ordered Hf0.5Zr0.5S1.5Se0.5 in P3m1, no. 156 (uniaxially strained by -1% along [0001]) was studied in HSE06@PBE, where its calculated smallest valence-to-conduction band gap at the same k-point equals 2.295 eV.
ordered Ga1.5Al0.5O3 in Cm, no. 8 (uniaxially strained by -2.4% along [010]) was studied in GLLB-SC, where its calculated smallest valence-to-conduction band gap at the same k-point equals 5.049 eV. Experimentally, Ga1.5Al0.5O3 (alloy, monoclinic beta, C2/m) has a band gap of 5.15 eV (film, XPS energy loss onset).